Computed values

r2SCAN+rVV10+SOC run on NbS (P-6m2, no. 187), +2% equibiaxial strain in (10-10) finished: volume per atom = 15.9 Å³/atom [measured: unstrained NbS (P-6m2): volume = 15.55 Å³/atom (diffraction)]
PET-OMat-S (machine-learned potential) run on BaCu₂BiSb (Pmmn, no. 59) finished: volume per atom = 25.1 Å³/atom